Calculated properties

K2AgSbS3 (P213)
functional: DFT-r2SCAN
highest hole effective mass in any crystal direction: 10.22 m_e
energy separation between the highest and second-highest valence bands at the VBM k-point: 0.03 eV
smallest splitting between the lowest and next conduction bands near the conduction band minimum: 0.00 eV
minimum splitting between the top two valence bands near the VBM: 0.00 eV
magnitude of the exchange splitting of the conduction band edge: 0.00 eV
depth of the highest opposite-spin valence state below the valence band maximum: 0.00 eV

MgIr₂Al (#225)
functional: DFT-r2SCAN
volume per atom: 13.9 Å³ per atom

LiCaAs (#62)
functional: DFT-r2SCAN
m*_DOS,e: 1.38 m_e
electron effective mass in the lightest direction: 0.37 m_e
electron effective mass in the heaviest direction: 1.29 m_e
splitting between the lowest and next conduction bands at the conduction band minimum: 0.53 eV
hole density-of-states effective mass: 0.51 m_e
hole effective mass in the lightest direction: 0.24 m_e

WOBr₂Cl₂ (#12)
functional: the Bethe-Salpeter equation (on r2SCAN's bands)
total oscillator strength per unit volume of the lowest-energy bright exciton: 0.28 per nm³
E(S1) − E(T1): 427.4 meV
oscillator strength of the first bright exciton along its strongest polarization direction: 0.8 per nm³
S1 exciton binding energy (BSE): 0.544 eV
splitting between the lowest singlet and the lowest bright exciton: 116 meV

arsenic trisulfide (#33)
functional: r2SCAN+rVV10
mass density: 3.27 g cm⁻³
E_coh: 3.23 eV per atom
experimental value: As2S3 (orpiment, P21/c): density = 3.5 g/cm³ (specific gravity of mineral); As2S3 (phase not stated): cohesive energy = 3.32 eV per atom (heats of formation)

CaBAsO₅ (#144)
functional: DFT-r2SCAN
mass density: 3.72 g cm⁻³
decomposition energy ΔEd (compound minus competing phases): 6 meV atom⁻¹
E_coh: 5.54 eV per atom
experimental value: CaBAsO5 (hexagonal): density = 3.7 g/cm³

weberite-type Ho₃TaO₇
functional: DFT-r2SCAN
static dielectric constant ε0: 21.7

cadmium diphosphide (#98)
functional: r2SCAN+rVV10
volume per atom: 22.0 Å³ per atom
experimental value: CdP2 (Pna21): volume = 23.07 Å³/atom (diffraction)

SiS₄ (#141), gap: HSE06, wavelength: 589, thickness: 500
functional: r2SCAN+rVV10 with independent particles and HSE06's gap, where absorption reaches 1 per μm
remark: by direct transitions alone, 1.64 eV above the indirect gap
photon energy at which the absorption coefficient reaches 1 μm⁻¹: 3.08 eV

LaRh₂Sn₂ (#129)
functional: DFT-PBEsol
ΔEf: -0.75 eV per atom

rocksalt thulium antimonide
functional: r2SCAN+rVV10
ΔEf: -1.32 eV per atom

lead(II) oxide (#14)
functional: r2SCAN+rVV10
net magnetization: 0.00 μB/atom

niobium iron antimonide half-Heusler
functional: DFT-PBEsol
PBEsol temperature derivative of pressure at constant volume and 300 K: 3.63 MPa/K
absolute value of the average CLTE at 300 K, calculated with PBEsol: 6.7 ×10⁻⁶ K⁻¹

Cr₂Ti₂CN₃ (#123)
functional: DFT-r2SCAN
volume per atom: 9.3 Å³ per atom

Cu2FeGaTe4 (P-4m2)
functional: r2SCAN+rVV10
net magnetization: 0.00 μB/atom

Ca2SnS4 (Ama2)
functional: r2SCAN+rVV10
ΔEf: -1.56 eV per atom

Zr2ZnGa3Al2 (I4mm)
functional: DFT-r2SCAN
smallest principal value of the phonon-limited resistivity tensor at 300 K: 11.17 μΩ·cm
electrical resistivity anisotropy ratio (max/min): 2.71
ρph(77 K) from Ziman's formula with r2SCAN: 1.95 μΩ·cm
temperature coefficient of the phonon-limited resistivity at 300 K in r2SCAN: 0.372 % per K
Drude relaxation time at 300 K (r2SCAN): 20.6 fs
r2SCAN plasma frequency: 4.10 eV

Y₂MgAl₃ (#166)
functional: DFT-r2SCAN
ΔEf: -0.44 eV per atom

NaLaGe2O6 (Pmn21)
functional: DFT-r2SCAN
volume per atom: 10.6 Å³ per atom

CaGe₃HCl₅ (#156)
functional: vdW-DF-cx
volume per atom: 25.6 Å³ per atom

FeB-type LaSi (Pnma)
functional: r2SCAN+rVV10
volume per atom: 25.6 Å³ per atom
experimental value: volume = 25.16 Å³/atom (diffraction)

LaAgNb₄O₁₂ (#6)
functional: DFT-r2SCAN
volume per atom: 13.6 Å³ per atom

orthorhombic magnesium germanium nitride (#33), temperature: 300
functional: Boltzmann equation in r2SCAN+rVV10
mean phonon thermal conductivity κph at 300 K calculated using r2SCAN with van der Waals corrections: 66.6 W/(m K)
lowest directional κL at 300 K (r2SCAN, phonon BTE): 64.26 W/(m K)
anisotropy factor κ_lat(max)/κ_lat(min) at T = 300 K from the BTE with the r2SCAN meta-GGA: 1.11
mean phonon Γ/ω at 300 K (r2SCAN BTE): 0.4 %
fractional contribution of intermode tunnelling to κph at T = 300 K from the phonon Boltzmann equation in r2SCAN: 0.0 %

MgGaSbSe (#31)
functional: DFT-PBE
volume per atom: 28.8 Å³ per atom